DFT results

With r²SCANh, we obtain for orthorhombic Sn2Cu2Co3Hf3Sc2Sb3 in Imm2 a volume of 18.7 Å³/atom.
Calculations on rhombohedral GeSb2Te in R3m with r²SCAN+D4 yield an energy of formation of -0.01 eV/atom.
With G0W0 from r²SCAN (with r²SCAN's spin-orbit coupling added), we obtain for orthorhombic ZnHg2S3 in Cmc21 a calculated least direct gap by G0W0 with spin-orbit coupling of 1.25 eV and a calculated excess of the least direct gap over the band gap by G0W0 with spin-orbit coupling of 0.00 eV.
Calculations on orthorhombic TcTi11Pb12O35F in Fmm2 with HSEsol (remark: the magnetic order is undecided) yield a largest atomic moment of 1.11 μB and a magnetisation of 0.03 T.
With the study of a defect (r²SCAN+rVV10, against HSE06's band edges, with one trapped carrier's self-interaction removed), we obtain for a lead dopant on a bismuth site in orthorhombic Bi3Sb2Br15 in Cmc21 a defect's formation energy in mid-gap, under the growth that favours it of 0.41 eV.
Calculations on the (103) surface of FeCr2O4 in I41/amd with DFT (r2SCAN) yield a surface energy of 1.55 J/m2.
With DFT (r2SCAN), we obtain for WB in Pnma a bulk modulus of 356 GPa. As measured, WB (I41/amd) has a bulk modulus of 381 GPa (powder, radial X-ray diffraction in a diamond anvil cell to 36 GPa).
With DFT (r2SCAN), we obtain for rhombohedral SnPdTe in R3 a volume of 23.6 Å³/atom.
With DFT (r2SCAN), we obtain for the (0001) facet of trigonal Pb5Hg7Au2Nb2S4 in P3m1 (alternate slab termination) a surface energy of 0.19 J/m2.
With DFT (r2SCAN), we obtain for triclinic Mo4Cs5AsO16 in P1 an energy of formation of -2.12 eV/atom.
Calculations on the (111) surface of TiO2-II in Pbcn (on: cation) with r²SCAN+U yield an adsorption energy of NH3 on a metal or metalloid ion of -1.42 eV.
Calculations on hexagonal Bi2PdBa6 in P-62m with r²SCAN+rVV10 (remark: the magnetic order is undecided) yield a net moment of 0.11 μB/atom.